PBEsol+U gives MgCdZnO3 (Cm) an average electron effective mass of 0.21 mₑ.
In experiments on Si (Fd-3m), the volume is 20.02 Å³/atom (298 K, diffraction). GFN1-xTB (tight binding) predicts that R8 Si has a volume per atom of 19.9 Å³/atom.